Calculations on NbRuCo4 (F-43m) with PBEsol+DMFT yield a largest long-lived d-shell local moment in the paramagnetic state of 0.523 Bohr magnetons, a largest instantaneous d-shell moment m_inst of 1.742 Bohr magnetons and an effective mass enhancement of 1.696.
Calculations on Ni2Cu4Al (R3m) (-2.4% biaxial strain in the (0001) plane, other dimensions held) with r2SCAN yield a calculated Eg of 0.00 eV.
Calculations on V3CuN (Pm-3m) with PET-OMat-S (machine-learned potential) yield an E_form of -0.49 eV/atom.
With PBEsol+DMFT, we obtain for Ni4Cu5Al3 (P3m1) a largest long-lived d-shell local moment in the paramagnetic state of 0.095 Bohr magnetons, a largest instantaneous d-shell moment m_inst of 0.993 Bohr magnetons and an effective mass enhancement of 1.246.
Calculations on Mg2YAsO6 (R3) (R3 order with 46% unlike pairs) with MACE-MPA-0 (machine-learned potential) yield a relative energy vs. the R3 ordering with 100% heteroatomic pairs of -14.14 meV per atom.
With optB88-vdW, we obtain for Mg3Sn3Se2Te4 (C2/m) (remark: doubtful: it includes the strain energy of another functional's geometry) an E_form of -0.71 eV/atom.
Calculations on Re8Ge (I4/mmm) with PBEsol yield a lowest Γ-point phonon frequency excluding acoustic modes (imaginary reported as negative) of 77.41 cm^-1.
Calculations on Y2ScAlN4 (Pmmm) with PBEsol yield an E_form of -1.54 eV/atom.
Calculations on Fe4Co2PtNi3 (Amm2) with PET-OMat-S (machine-learned potential) yield a polycrystalline shear modulus in the Voigt-Reuss-Hill approximation of 76.09 GPa, a Hill-averaged Young's modulus of 196.2 GPa, a Poisson's ratio (Hill) of 0.289, a longitudinal sound velocity vl (polycrystalline) of 5.034 km s⁻¹, a polycrystalline transverse sound velocity of 2.742 km s⁻¹ and a θD from the mean sound velocity of 401.2 K.
With r2SCAN, we obtain for O'3-NaNiO2 (C2/m) a max. atomic spin moment ms of 0.848 Bohr magnetons. When it is measured, the ordered moment is 1 μB (monoclinic Jahn-Teller distorted layered structure, powder, for Ni, neutron diffraction).
Calculations on SrPd2AsP3 (Imm2) (-1.6% biaxial strain in the (010) plane) with r²SCAN+SOC yield a cell volume per atom of 19.8 A^3/atom.
With LDA, we obtain for NiCu2 (Cmcm) a cell volume per atom of 10.5 A^3/atom.
With HSE06, we obtain for ScCsSe2O8 (P-3m1) (on the lattice of ScTlSe2O8) (remark: doubtful) a mh* (harmonic average over directions) of 2.820 m_0.
Calculations on layered LiCrO2 with PBEsol+U (remark: not the ground state) yield a cell volume per atom of 8.9 A^3/atom. Experimentally, LiCrO2 (R-3m) has a volume of 8.76 Å³/atom (diffraction).
Calculations on SrHfO3 (Cmcm) (-1% uniaxial strain along [100]) with PBEsol yield an average electron effective mass of 0.54 m_0.
With HSE06, we obtain for an ultrathin sheet of In2Si2P3Br3 a mean distance to the closest neighbouring atom of 2.274 Å, a height difference Δz between the highest and lowest atoms of 4.035 Å, a lattice parameter a of 6.833 Å and a mean distance between the indium site and the 3 closest atoms of 2.481 Å.
With rev-vdW-DF2, we obtain for V5S2Se4Te4 (P3m1) a net magnetic moment μ of 0.26 μB per atom.
With r2SCAN, we obtain for MnFe8Ni3 (Pmmm) an E_form of -0.05 eV/atom.
With HSE06, we obtain for HgCd2S2Se (P3m1) a calculated minimum direct energy gap of 0.964 eV.
Calculations on 3R-LaCuO2 (+1.5% biaxial strain in the (11-20) plane) with PET-MAD-S 1.6+D3(BJ) (machine-learned potential) yield a cell volume per atom of 18.1 A^3/atom. In experiments on unstrained LaCuO2 (R-3m), the volume is 18.10 Å³/atom (diffraction).
Calculations on SmAg2Ge2 (I4/mmm) (-2% biaxial strain in the (001) plane) with PBEsol yield an εzz (z normal to the (001) plane) of 1.938 %.
Calculations on HfMnPd6 (P4/mmm) with PBEsol yield a K0 of 190 GPa.
Calculations on MoAl3 (P63/mmc) with EAM (force field) yield an elastic stiffness constant C44 of 13.30 GPa and a Poisson's ratio (Hill) of 0.345.
With mBEEF, we obtain for LiAgWO4 (I-4) a cell volume per atom of 16.2 A^3/atom.